Calculations on trigonal HfFe₂P₂ (hafnium iron phosphide) [P3̄m1, trigonal] with r²SCAN yield a volume per atom of 14.5 Å³ per atom.
Calculations on monoclinic NaRuO₅As [C2/c, monoclinic] with r²SCAN yield a volume per atom of 11.9 Å³ per atom.
With r2SCAN+U, we obtain for SrFe2AmO6 [Pmn21] a volume per atom of 11.8 Å³ per atom.
Calculations on triclinic C₁₆H₂₈CoN₂O₈ [P1̄, triclinic] with r2SCAN+rVV10 yield a volume per atom of 7.7 Å³ per atom.
With r2SCAN+rVV10, we obtain for Cs3RbF [P21/c] a volume per atom of 82.4 Å³ per atom.
With r2SCAN+rVV10, we obtain for C16H12ClFO2S [P-1] a volume per atom of 9.9 Å³ per atom.
With r²SCAN, we obtain for orthorhombic Ti₃TaRh₄ intermetallic [Pmma, orthorhombic] a volume per atom of 15.1 Å³ per atom.
With r2SCAN+rVV10, we obtain for K2MoOS3 [Pnma] a volume per atom of 25.1 Å³ per atom.
Calculations on tetragonal CrAg₈ intermetallic [I4/mmm, tetragonal] with r²SCAN yield a volume per atom of 17.2 Å³ per atom.
Calculations on orthorhombic Np₃O₈ (neptunium oxide) [Cmmm, orthorhombic] with r2SCAN+U yield a volume per atom of 15.1 Å³ per atom.
With r2SCAN+rVV10, we obtain for monoclinic RuCs₂I₂F₄ [C2/m, monoclinic] a volume per atom of 27.6 Å³ per atom.
With r2SCAN+U, we obtain for monoclinic Tl₂CdUBr₈ (thallium cadmium uranium bromide) [P2/m, monoclinic] a volume per atom of 37.4 Å³ per atom.
Calculations on tetragonal TaCu₃Zn₂ intermetallic [P4/mmm, tetragonal] with r²SCAN yield a volume per atom of 13.2 Å³ per atom.
Calculations on monoclinic C₁₀H₁₀Cl₂N₂S₂Zn [C2/c, monoclinic] with r2SCAN+rVV10 yield a volume per atom of 12.0 Å³ per atom.
Calculations on TaNb2Fe [I4/mmm] with r²SCAN yield a volume per atom of 16.4 Å³ per atom.
In the lab, C2H5FeN2O3S (C2/c) shows a volume of 11.28 Å³/atom (150 K, diffraction). Calculations on monoclinic C₂H₅FeN₂O₃S [C2/c, monoclinic] with r2SCAN+rVV10 yield a volume per atom of 10.6 Å³ per atom.
Calculations on tetragonal SrGa₂Al₆ intermetallic [P4/mmm, tetragonal] with r²SCAN yield a volume per atom of 18.8 Å³ per atom.
Calculations on monoclinic ZnTa₂P₆O₂₁ [P2₁/c, monoclinic] with r²SCAN yield a volume per atom of 13.2 Å³ per atom.
When Tl10Hg3Cl16 (I4/m) is measured, the volume is 29.49 Å³/atom (diffraction). Calculations on Tl10Hg3Cl16 [I4/m] with r2SCAN+rVV10 yield a volume per atom of 28.2 Å³ per atom.
Calculations on monoclinic Mn₉TiO₂₀ (manganese titanium oxide) [C2/m, monoclinic] with r2SCAN+U yield a volume per atom of 11.1 Å³ per atom.
Calculations on rhombohedral UPuN₂ (uranium plutonium nitride) [R3̄m, rhombohedral] with r²SCAN yield a volume per atom of 14.9 Å³ per atom.
With r2SCAN+rVV10, we obtain for monoclinic Cs₂TlPaS₄ (cesium thallium protactinium sulfide) [P2/m, monoclinic] a volume per atom of 31.9 Å³ per atom.
With r2SCAN+U+rVV10, we obtain for rhombohedral Li₆TiI₈ (lithium titanium iodide) [R3̄m, rhombohedral] a volume per atom of 28.2 Å³ per atom.
Calculations on trigonal Tl₃SrZn₂F₉ (thallium strontium zinc fluoride) [P3̄m1, trigonal] with r²SCAN yield a volume per atom of 16.1 Å³ per atom.